Simulation summary

Q: What does PBE give for PbGe$_{7}$ [Pmm2] (remark: without LO-TO splitting)?
A: The top zone-centre optical mode is 265 cm⁻¹.

Task: estimate the PET-MAD-S 1.6 (machine-learned potential) result for BiSbSe$_{4}$ [P$\bar{6}$m2] (remark: without LO-TO splitting).
Answer: top zone-centre optical mode 194 cm⁻¹

Q: What does SevenNet-0 (machine-learned potential) give for ordered Hf$_{0.5}$Ti$_{0.5}$O$_{2}$ [C2/m] (remark: without LO-TO splitting)?
A: The top zone-centre optical mode is 773 cm⁻¹.

Q: What does PBEsol give for B2 PdAl [Pm-3m] (+0.5% biaxial strain in the (110) plane) (remark: without LO-TO splitting)?
A: The top zone-centre optical mode is 241 cm⁻¹.

Task: estimate the SevenNet-l3i5+D3(BJ) (machine-learned potential) result for InGaPAs [Pmm2] (-1.2% uniaxial strain along [010]) (remark: without LO-TO splitting).
Answer: top zone-centre optical mode 334 cm⁻¹

Q: What does PET-OMat-S (machine-learned potential) give for zinc silicon nitride (ZnSiN$_{2}$) [R3m] (remark: without LO-TO splitting)?
A: The top zone-centre optical mode is 984 cm⁻¹.

Q: What does PET-OMat-S (machine-learned potential) give for CrCo$_{3}$ [R$\bar{3}$m] (remark: without LO-TO splitting)?
A: The top zone-centre optical mode is 244 cm⁻¹.

Q: What does MACE-MPA-0 (machine-learned potential) give for Fe3CoNi8 [P2/m] (remark: without LO-TO splitting)?
A: The top zone-centre optical mode is 264 cm⁻¹.

Q: What does PBE+D3(BJ) give for PbSnO$_{2}$ [P4/nmm] (under biaxial strain of -0.8% in the (001) plane) (remark: without LO-TO splitting)?
A: The top zone-centre optical mode is 490 cm⁻¹.

Q: What does r2SCAN give for ordered Ga$_{0.5}$Al$_{0.5}$Sb [R3m] (+3.38% [1$\bar{1}$00]/[11$\bar{2}$0] shear strain) (remark: without LO-TO splitting)?
A: The top zone-centre optical mode is 321 cm⁻¹.

Task: estimate the Stillinger-Weber (force field) result for HgZnS2 [P63mc] (+2.4% uniaxial strain along [11-20], other dimensions held) (remark: without LO-TO splitting).
Answer: top zone-centre optical mode 438 cm⁻¹

As measured, unstrained InS (Pnnm) has a highest zone-centre phonon of 317.6 cm⁻¹ (single crystal, 300 K, Raman scattering).
Q: What does SevenNet-0 (machine-learned potential) give for orthorhombic indium monosulfide (+1.5% [100]/[001] shear strain) (remark: doubtful: it relaxed to a cell whose proportions differ from the given one's by over 8%; without LO-TO splitting)?
A: The top zone-centre optical mode is 279 cm⁻¹.

Task: estimate the PBEsol result for ScIn3N4 [P-43m] (remark: without LO-TO splitting).
Answer: top zone-centre optical mode 610 cm⁻¹

Task: estimate the PET-OMAD-S (machine-learned potential) result for TaZr2TiSi8 [Amm2] (remark: without LO-TO splitting).
Answer: top zone-centre optical mode 448 cm⁻¹

Q: What does MACE-MPA-0+D3(BJ) (machine-learned potential) give for ordered In$_{1.5}$Al$_{0.5}$O$_{3}$ [R3] (remark: without LO-TO splitting)?
A: The top zone-centre optical mode is 626 cm⁻¹.

Q: What does PBE give for CuAlTi$_{2}$O$_{6}$ [R3] (-1% [1$\bar{1}$00] uniaxial strain) (remark: without LO-TO splitting)?
A: The top zone-centre optical mode is 695 cm⁻¹.

Q: What does LDA give for Ge$_{3}$SSe$_{2}$ [Immm] (remark: without LO-TO splitting)?
A: The top zone-centre optical mode is 192 cm⁻¹.

Task: estimate the PBEsol result for Ti$_{3}$AlC [Pm$\bar{3}$m] (remark: without LO-TO splitting).
Answer: top zone-centre optical mode 709 cm⁻¹

Experimentally, CdCr2S4 (Fd-3m) has a highest zone-centre phonon of 396 cm⁻¹ (cubic spinel, single crystal, Raman scattering).
Q: What does PBE give for spinel CdCr2S4 [Fd-3m] (remark: without LO-TO splitting)?
A: The top zone-centre optical mode is 367 cm⁻¹.

Task: estimate the PET-MAD-S 1.6 (machine-learned potential) result for a sheet of InGaS2 (-1% biaxial strain in its plane) (remark: without LO-TO splitting).
Answer: top zone-centre optical mode 339 cm⁻¹

Task: estimate the PBEsol result for NaNbSe$_{2}$ [P6$_{3}$/mmc] (remark: without LO-TO splitting).
Answer: top zone-centre optical mode 315 cm⁻¹

Q: What does MACE-MPA-0 (machine-learned potential) give for Cd2AsCl [P3m1] (+2% uniaxial strain along [0001], other dimensions held) (remark: doubtful: it relaxed to a cell whose proportions differ from the given one's by over 8%; without LO-TO splitting)?
A: The top zone-centre optical mode is 204 cm⁻¹.

Q: What does SevenNet-0 (machine-learned potential) give for MgPt$_{4}$Sn [F$\bar{4}$3m] (remark: without LO-TO splitting)?
A: The top zone-centre optical mode is 255 cm⁻¹.

Q: What does PET-OMat-S (machine-learned potential) give for GaSc$_{2}$BBi$_{4}$ [P3m1] (remark: without LO-TO splitting)?
A: The top zone-centre optical mode is 439 cm⁻¹.

Task: estimate the PBE result for hafnium germanate (HfGeO$_{4}$) [Pnc2] (remark: without LO-TO splitting).
Answer: top zone-centre optical mode 753 cm⁻¹

Task: estimate the PBEsol result for cobalt(II) selenide (CoSe) [P6$_{3}$/mmc] (remark: without LO-TO splitting).
Answer: top zone-centre optical mode 254 cm⁻¹

Task: estimate the PBEsol result for AlGaCO [R3m] (at 5 GPa) (remark: without LO-TO splitting).
Answer: top zone-centre optical mode 719 cm⁻¹

As measured, As (orthorhombic black-phosphorus type, Cmce) at ambient pressure has a highest zone-centre phonon of 257.9 cm⁻¹ (polarised Raman spectroscopy).
Q: What does r2SCAN+rVV10 give for black arsenic (at 1 gigapascals) (remark: doubtful: it relaxed to a cell whose proportions differ from the given one's by over 8%; without LO-TO splitting)?
A: The top zone-centre optical mode is 271 cm⁻¹.

Q: What does GFN1-xTB (tight binding) give for Ga$_{6}$P$_{4}$SbAs [Cm] (remark: without LO-TO splitting)?
A: The top zone-centre optical mode is 328 cm⁻¹.

Task: estimate the MACE-MPA-0 (machine-learned potential) result for Sn$_{2}$AlTaO$_{6}$ [P4/mmm] (remark: without LO-TO splitting).
Answer: top zone-centre optical mode 648 cm⁻¹

Task: estimate the PET-OMat-S (machine-learned potential) result for La$_{2}$FeAlO$_{6}$ [P4/mmm] (remark: without LO-TO splitting).
Answer: top zone-centre optical mode 707 cm⁻¹

Task: estimate the PBEsol result for silver bismuth sulfide (AgBiS$_{2}$) [R$\bar{3}$m] (+1.2% [11$\bar{2}$0] uniaxial strain) (remark: without LO-TO splitting).
Answer: top zone-centre optical mode 250 cm⁻¹